Computed values

Al2SbAs in P-4m2, P222 order by PBEsol => lattice parameter a 4.191 Å, c-axis length 5.922 Å, mass per unit volume 4.002 g/cm3, mean nearest-neighbor separation 2.534 Å
Fe4AsPCl2 in P4mm, no spin by PBE+D3(BJ) => D(E) averaged from about 0.4 eV below to about 0.4 eV above E<sub>F</sub> 0.791 states/eV per atom
Cs<sub>2</sub>PbSe<sub>3</sub> (cesium lead selenide) in C2/m, monoclinic by MS2 => V/N 42.3 A^3/atom
GaAlO<sub>3</sub> (gallium aluminum oxide) in Cm, monoclinic by PBEsol => E<sub>f</sub> -2.53 eV/atom
NbSe<sub>2</sub> (niobium selenide), two-dimensional (2D) nanosheet, +0.5% uniaxial strain in its plane, at right angles to a shortest lattice vector by PBE => calculated bandgap 0.00 eV
NbAs (niobium arsenide) in I4<sub>1</sub>md, tetragonal, +1% biaxial strain in the (001) plane by PET-OMAD-S (machine-learned potential) => wavenumber of the lowest-lying optical phonon at the Brillouin zone centre (negative if imaginary) 138.2 1/cm
Ti3ReS8 in P-6m2, P = 0.5 GPa by rev-vdW-DF2 => D(E) averaged from about 0.4 eV below to about 0.4 eV above E<sub>F</sub> 0.413 states/eV per atom
orthorhombic LaO<sub>3</sub>Sc in Pnma, orthorhombic, +2% biaxial strain in the (001) plane, other dimensions held by PET-OMat-S (machine-learned potential) => elastic strain energy 10.93 meV atom⁻¹, mean biaxial stress (tension positive) 6.162 GPa
Mo3NbS8 in P-6m2 by GFN1-xTB (tight binding) (remark: doubtful: it relaxed to a cell whose proportions differ from the given one's by over 8%) => V/N 17.4 A^3/atom
matlockite (ClFPb) in P4/nmm, tetragonal, at 2 GPa by PBEsol => lattice parameter a 4.028 Å, c-axis length 7.091 Å, mass per unit volume 7.552 g/cm3, mean nearest-neighbor separation 2.679 Å, shortest Cl–neighbor distance in the first coordination shell 3.028 Å, first-shell Cl bond distance (max.) 3.516 Å; vs observed: ClFPb (matlockite, P4/nmm) at ambient pressure: a = 4.09, c = 7.21 Å, density = 7.21 g/cm³
MoSnO4 in Cmmm by SevenNet-l3i5 (machine-learned potential) => V/N 12.3 A^3/atom
CuRhO2 in I41/amd by PBE => V/N 10.9 A^3/atom; vs observed: CuRhO2 (R-3m): volume = 11.71 Å³/atom (diffraction)
PdTaNbSe<sub>6</sub> (palladium tantalum niobium selenide) in Cm, monoclinic by r2SCAN+rVV10 => V/N 22.2 A^3/atom
AuAlPt2F12 in P-1 by r2SCAN => V/N 13.1 A^3/atom
InGaY<sub>2</sub>N<sub>4</sub> (indium gallium yttrium nitride) in P-42m, tetragonal by SevenNet-0+D3(BJ) (machine-learned potential) => V/N 15.9 A^3/atom
Al<sub>2</sub>ScInN<sub>4</sub> (aluminum scandium indium nitride) in P2/m, monoclinic, +0.8% uniaxial strain along [001] by SCAN (remark: doubtful) => CBM effective mass 0.58 m_0